Na₄RuIrO₆ (C2, #5), under 4 GPa pressure
functional: GGA-PBEsol
calculated band gap Eg: 0.19 eV

AlB₇N₈ (P6̄m2, #187), under 6 GPa pressure
functional: HSE06@PBE
calculated band gap Eg: 3.40 eV

ordered K₀.₅Na₀.₅HTe (Pm, #6)
functional: HSE06@PBE
calculated band gap Eg: 2.91 eV

Ni4NbZrSi4 (Cmmm)
functional: WC
calculated band gap Eg: 0.00 eV

Li₂ScSbS₄ (C2/m, #12)
functional: HSE
calculated band gap Eg: 1.89 eV

β-InSe (P63/mmc), -0.8% biaxial strain in the (0001) plane
functional: HSE06@PBE
calculated band gap Eg: 1.13 eV
experimental value: InSe (P63/mmc): band gap 1.34 eV (as the energy of the lowest free exciton, at 17 K, by optical absorption, on a single crystal)

AuAlSb₄O₁₂ (P2/m, #10), ε_biax = +1.6% in the (010) plane
functional: AM05
calculated band gap Eg: 0.00 eV

Pb₂SiN₄ (I4̄2d, #122)
functional: HSE06@PBE
calculated band gap Eg: 0.52 eV

Mg₂SnPI₃ (P4/mmm, #123)
functional: LDA (VWN)
calculated band gap Eg: 0.00 eV

Bi₂O₂Se (I4/mmm, #139), -1.6% strain applied along the [001] axis
functional: PBEsol+D3(BJ)
calculated band gap Eg: 0.44 eV

ordered Sn₀.₁₂₅Si₀.₈₇₅C (P3m1, #156)
functional: GLLB-SC
calculated band gap Eg: 1.81 eV

ordered W₀.₅Mo₀.₅Te₂ (Pmmn, #59), +1.5% strain applied along the [001] axis
functional: r²SCAN+rVV10
calculated band gap Eg: 0.84 eV

ordered In₁.₅Al₀.₅AsBi (Cm, #8), lattice parameters set to Ga₃AlAs₂Bi₂ values
functional: GGA-PBE
calculated band gap Eg: 0.00 eV

WMo3 (Pmma), +3.6% uniaxial strain along [001]
functional: DFT-LDA
calculated band gap Eg: 0.00 eV

AgHgO (P4/mmm, #123)
functional: GGA-PBE
calculated band gap Eg: 0.00 eV

ordered AlP₀.₅As₀.₅ (P3m1, #156)
functional: HSE06@PBE
calculated band gap Eg: 2.40 eV

ZrCl, sheet, +0.8% biaxial strain in its plane
functional: GGA-PBEsol
calculated band gap Eg: 0.00 eV

Pb3MgNb2O9 (P-3m1)
functional: HSE06@PBE
calculated band gap Eg: 4.11 eV
experimental value: Pb3MgNb2O9 (alloy, Pm-3m): band gap 3.41 eV (spectroscopic ellipsometry)

ordered Ta₀.₅Nb₀.₅As₀.₅P₀.₅ (Imm2, #44), under 2.5 GPa pressure
functional: DFT-LDA
calculated band gap Eg: 0.00 eV

InGaSb2 (Pmn21)
functional: PBEsol0
calculated band gap Eg: 0.94 eV
experimental value: Ga0.5In0.5Sb (alloy, F-43m): band gap 0.34 eV

PdCd₂ (I4/mcm, #140)
functional: GGA-PBEsol
calculated band gap Eg: 0.00 eV

ordered Sn₀.₅Si₀.₅O₂ (Cmmm, #65), ε_biax = +2% in the (001) plane, all other strains zero
functional: HSE06@PBE
calculated band gap Eg: 3.53 eV

ZnTe (F-43m), -1% biaxial strain in the (001) plane
functional: HSE06@PBE
calculated band gap Eg: 1.93 eV
experimental value: unstrained ZnTe (cubic, F-43m): band gap 2.26 eV (300 K)

TiWAl6 (C2/m), on the lattice of TiWGa6
functional: DFT-LDA
calculated band gap Eg: 0.00 eV

ThCr₂B₆ (Immm, #71), -3% strain applied along the [001] axis
functional: r²SCAN+rVV10
calculated band gap Eg: 0.00 eV

ordered RbIn₀.₅Al₀.₅Se₂ (I4̄2m, #121)
functional: HSE06@PBE
calculated band gap Eg: 3.07 eV

ordered W₀.₅Mo₀.₅S₁.₅Se₀.₅ (P3m1, #156)
functional: r²SCAN+rVV10
calculated band gap Eg: 1.00 eV

ordered Mg₀.₃₇₅Cd₀.₆₂₅Te (Amm2, #38), Amm2 ordering, 38% unlike pairs
functional: GGA-PBEsol
calculated band gap Eg: 1.03 eV

wurtzite CdSe (P6₃mc, #186), under 4 GPa pressure
functional: r²SCAN0
calculated band gap Eg: 2.85 eV
experimental value: CdSe (P63mc) at ambient pressure: band gap 1.7 eV (300 K)

Ca₂AsCl (P3m1, #156)
functional: GW (G0W0 from PBE)
calculated band gap Eg: 2.56 eV

cubic perovskite BiAlO₃, optimized from Pm-3m input geometry
functional: HSE06@PBE
calculated band gap Eg: 3.02 eV

Rh2O3(II)-type In₂O₃, ε_biax = +0.5% in the (001) plane
functional: SCAN
calculated band gap Eg: 1.41 eV
experimental value: unstrained In2O3 (cubic, Ia-3): band gap 2.8 eV (direct)